First-principles data

Calculations on ThB$_2$ (space group P6/mmm) with r²SCAN yield a formation energy from the elements of -0.49 eV atom⁻¹.
Calculations on CaSiO3 (space group I4/mcm) with r²SCAN yield a formation energy from the elements of -3.08 eV atom⁻¹. Measurements on CaSiO3 (wollastonite, P-1) find a formation enthalpy of -1631.5 kJ/mol (298 K, assessed for consistency with phase equilibria).
With r2SCAN+rVV10, we obtain for CoSb$_2$Te$_5$ (space group C2/m) a formation energy from the elements of -0.04 eV atom⁻¹.
Calculations on Mg$_9$CuO$_{10}$ (space group C2/m) with r2SCAN+U yield a formation energy from the elements of -2.80 eV atom⁻¹.
Calculations on Mn$_3$As$_4$ (space group C2/m) with r²SCAN yield a formation energy from the elements of -0.32 eV atom⁻¹.
With r2SCAN+U, we obtain for MnFeZr2O5N (space group P31m) a formation energy from the elements of -2.63 eV atom⁻¹.
Calculations on distorted-rutile NbO$_2$ (space group I4$_1$/a) with HSE yield a formation energy from the elements of -2.65 eV atom⁻¹. Experiment gives NbO2 (I41/a) a formation enthalpy of -795 kJ/mol (298 K).
With r²SCAN, we obtain for Sn$_5$OsRu$_8$ReTa$_3$Lu$_2$ (space group I$\bar{4}$m2) a formation energy from the elements of -0.43 eV atom⁻¹.
With r²SCAN, we obtain for Y$_3$N (space group P6$_3$/mmc) a formation energy from the elements of -0.91 eV atom⁻¹.
With r²SCAN, we obtain for Mo$_2$ZnO$_5$ (space group P2$_1$/c) a formation energy from the elements of -1.96 eV atom⁻¹.
With r²SCAN, we obtain for AuInHfO5 (space group P21) a formation energy from the elements of -2.03 eV atom⁻¹.
Calculations on SrHfPtAu2 (space group C2/c) with r²SCAN yield a formation energy from the elements of -0.89 eV atom⁻¹.
Calculations on HfNi$_2$O$_4$ (space group P$\bar{4}$m2) with r2SCAN+U yield a formation energy from the elements of -2.32 eV atom⁻¹.
With r²SCAN, we obtain for InTaO2 (space group Pm) a formation energy from the elements of -2.11 eV atom⁻¹.
Calculations on C15 Co$_2$Nb (space group Fd$\bar{3}$m) with r²SCAN yield a formation energy from the elements of -0.07 eV atom⁻¹. As measured, it has a formation enthalpy of -13.7 kcal/mol, or -0.198 eV/atom (298 K).
With r2SCAN+rVV10, we obtain for Mg$_3$O$_5$Te (space group P2$_1$) a formation energy from the elements of -2.36 eV atom⁻¹.
Calculations on Ga$_2$CuSi$_2$N$_5$ (space group Pbcn) with r²SCAN yield a formation energy from the elements of -0.74 eV atom⁻¹.
With r²SCAN, we obtain for MgCa$_2$I$_6$ (space group P$\bar{3}$1m) a formation energy from the elements of -1.58 eV atom⁻¹.
Calculations on Ti$_3$Se (space group Pm$\bar{3}$n) with r²SCAN yield a formation energy from the elements of -0.41 eV atom⁻¹.
With revTPSS, we obtain for CrB-type GaSc a formation energy from the elements of -0.67 eV atom⁻¹.
With r²SCAN, we obtain for In$_2$SiO$_3$ (space group C2/m) a formation energy from the elements of -1.92 eV atom⁻¹.
With r2SCAN+U+rVV10, we obtain for CoWO₃(SeO₄) (space group Cmc2₁, orthorhombic) a formation energy from the elements of -1.44 eV atom⁻¹.
Calculations on ZnTa$_2$Zr (space group P4/nmm) with r²SCAN yield a formation energy from the elements of -0.15 eV atom⁻¹.
With r²SCAN, we obtain for Ti2FeNi (space group Fm-3m) a formation energy from the elements of -0.27 eV atom⁻¹. Experiment gives Ti2FeNi (alloy, Pm-3m) a formation enthalpy of -136.8 kJ/mol, or -0.3545 eV/atom (300 K, solution calorimetry in liquid Al).
Calculations on NaHgAs (space group I4/mmm) with r2SCAN+rVV10 yield a formation energy from the elements of -0.26 eV atom⁻¹.
Calculations on Mn$_2$Ti$_2$HfH$_2$ (space group I4/mmm) with r²SCAN yield a formation energy from the elements of -0.23 eV atom⁻¹.
Calculations on YSi$_2$N$_3$ (space group Pba2) with r²SCAN yield a formation energy from the elements of -1.28 eV atom⁻¹.
Calculations on In$_2$SrGeO$_6$ (space group P$\bar{1}$) with r²SCAN yield a formation energy from the elements of -2.15 eV atom⁻¹.
Calculations on Bi$_5$Sn$_3$Tb (space group P4/mmm) with r2SCAN+rVV10 yield a formation energy from the elements of -0.09 eV atom⁻¹.
With r²SCAN, we obtain for Ca2Ni7 (space group R-3m) a formation energy from the elements of -0.10 eV atom⁻¹.
Calculations on ZnSO$_3$·5H$_2$O (space group P1) with r2SCAN+rVV10 yield a formation energy from the elements of -1.16 eV atom⁻¹.
With r²SCAN, we obtain for PdAgGa2 (space group C2/m) a formation energy from the elements of -0.32 eV atom⁻¹.